Simulation summary

revPBE gives PtRu3 (space group #187) a calculated band gap of 0.00 eV.
PBEsol predicts that Pb8Se7Te (space group C2/m) (+1% biaxial strain in the (100) plane) has an energy relative to the unstrained cell of 1.197 meV/atom and a mean in-plane stress, positive in tension of 0.685 GPa.
PBEsol gives tantalum pentoxide (space group #59) (uniaxial strain ∥ [001]: +1.5%) an electron effective mass of 0.47 electron masses.
MACE-MPA-0 (machine-learned potential) predicts that zinc-blende ZnSe (uniaxial strain ∥ [110]: +1.2%) has a volume of 23.9 Å³ per atom. As measured, unstrained ZnSe (F-43m) has a volume of 22.76 Å³/atom (diffraction).
PBE predicts that GaSc5N6 (space group #12) ([001], [010] shear strain component = +4.5%) has a mean distance to the nearest neighbour of 2.175 Å, a shortest distance from Sc to its first shell of neighbours of 2.176 Å and a longest distance from Sc to its first shell of neighbours of 2.299 Å.
PBEsol gives B5P3As2 (space group #160) a volume of 12.4 Å³ per atom.
LDA gives a sheet of CaCl2 (+1.5% uniaxial strain in its plane, at right angles to a shortest lattice vector) an energy relative to the unstrained cell of 0.802 meV/atom and a uniaxial stress, positive in tension of 0.377 N/m.
revPBE gives GeTiO4 (space group #216) (biaxially strained by -1.5% in the (001) plane) a calculated smallest direct gap of 4.395 eV.
PBE gives Ni4NdC4 (space group #86) a formation energy of 0.13 eV per atom.
MACE-MPA-0 (machine-learned potential) gives AlFeLa2O6 (space group #123) an elastic constant C44 of 107.1 GPa, a Poisson's ratio (Hill average) of 0.258, a longitudinal speed of sound in a polycrystal of 6.971 km/s, a transverse speed of sound in a polycrystal of 3.984 km/s and an elastic Debye temperature of 581.0 K.
r2SCAN predicts that Zn2SSe (space group #156) (biaxially strained by +2% in the (11-20) plane) has a lattice constant a of 3.951 Å, a lattice constant c of 19.56 Å, a density of 4.636 g/cm³, a mean distance to the nearest neighbour of 2.389 Å, a shortest distance from Se to its first shell of neighbours of 2.435 Å and a longest distance from Se to its first shell of neighbours of 2.489 Å.
GW (G₀W₀@PBEsol) predicts that Pt2Ti2SiGe (space group #115) ([100] axis strained by -3.6%, remaining dimensions unchanged) has a calculated band gap of 1.11 eV.
PBEsol gives TlCu2Lu (space group #225) (remark: without LO-TO splitting) a highest zone-center phonon of 156 cm⁻¹.
PBEsol gives Pb3HfZr2O9 (space group P3m1) (+3% biaxial strain in the (0001) plane, other dimensions held) a mean distance to the nearest neighbour of 2.128 Å, a shortest distance from Hf to its first shell of neighbours of 2.046 Å and a longest distance from Hf to its first shell of neighbours of 2.197 Å.
LDA gives ZrSSe (space group #164) a bulk modulus of 40 GPa.
PET-OMat-S (machine-learned potential) gives L12 AuCu3 (space group #221) (keeping the Co3Au lattice) a shear modulus (Hill average) of 53.50 GPa, a Young's modulus (Hill average) of 146.7 GPa, an elastic constant C11 of 228.9 GPa, an elastic constant C12 of 169.4 GPa, an elastic constant C44 of 79.17 GPa and a Poisson's ratio (Hill average) of 0.371. In experiments on unstrained AuCu3 (Pm-3m), the C12 is 138.3 GPa (single crystal) and the C44 is 66.3 GPa (single crystal). In experiments on unstrained AuCu3 (fcc, Fm-3m), the Young's modulus is 114.74 GPa (polycrystal). In experiments on unstrained AuCu3 (fcc, Pm-3m), the C11 is 190.7 GPa (single crystal, ordered).
PET-MAD-S 1.6 (machine-learned potential) predicts that BeZn2 (space group Amm2) has a volume of 12.1 Å³ per atom.
LDA predicts that tetragonal strontium titanate (space group #140) (biaxially strained by -2% in the (001) plane) has a lowest optical phonon at the zone centre (negative if imaginary) of -76.80 cm⁻¹.
LDA predicts that hexagonal GST124 has a volume of 30.0 Å³ per atom.
rev-vdW-DF2 gives TiZrBa2O6 (space group #38) (biaxially strained by +3% in the (001) plane) an electron effective mass of 1.69 electron masses.
PBE predicts that Al2Ga2BP5 (space group #160) (uniaxial strain ∥ [11-20]: -4.5%) has a calculated smallest direct gap of 0.546 eV.
rSCAN predicts that magnetite (iron(II,III) oxide) has a magnetic moment of 0.57 μB per atom. As measured, Fe3O4 (Fd-3m) has a saturation moment per atom of 0.57 μB (inverse spinel, 0 K, rounded value).
PBEsol gives Pd6TaSc (space group #123) ([001] axis strained by +4.5%, remaining dimensions unchanged) an energy relative to the unstrained cell of 25.24 meV/atom and a uniaxial stress, positive in tension of 11.79 GPa.
GLLB-SC predicts that GeSi3 (space group #156) has a calculated band gap of 0.45 eV.